Calculated properties

Crystal	Space group	Case	Functional	Remark	Average volume per atom [Å³/atom]	observed
NaSnP	P63mc	-	PBE+D3(BJ)	-	24.6	-
In$_4$Se$_3$S	P$\bar{6}$m2, no. 187	-	PET-MAD-S 1.6+D3(BJ) (machine-learned potential)	-	28.4	-
AuBiNb$_2$O$_6$	Pmm2, no. 25	-	GGA-PBEsol	-	13.0	-
cuprite Cu$_2$O	-	-	PET-OMAD-S+D3(BJ) (machine-learned potential)	-	12.2	volume 12.97 Å³/atom (diffraction)
Cd2Zn2S3Se	P3m1	-	GGA-PBEsol	-	22.7	-
GeSi$_3$O$_8$	C2, no. 5	-0.75% isotropic strain within the (001) plane	rigid-ion Morse (force field)	-	14.2	-
IrCuAs2I2	P21/c	at 4 GPa	PBE+D3(BJ)	-	20.4	-
Li$_3$LaBi$_2$	P$\bar{3}$m1, no. 164	-1% isotropic strain within the (0001) plane	RPBE	-	25.1	unstrained Li3LaBi2 (P-3m1): volume 24.06 Å³/atom (200 K, diffraction)
diamond-cubic Ge	Fd-3m	-	r²SCAN	-	22.8	volume 22.64 Å³/atom (298 K, diffraction)
YInSc$_5$N$_7$	Cm, no. 8	-1% isotropic strain within the (001) plane	GGA-PBE	-	12.1	-
HfSiO4	P-6m2	-	WC	doubtful: the pseudopotential, basis or grid may have caused an error	23.3	HfSiO4 (I41/amd): volume 10.73 Å³/atom (diffraction)
cubic CrN	-	-	optB86b-vdW	not the ground state	8.7	volume 8.92 Å³/atom (diffraction)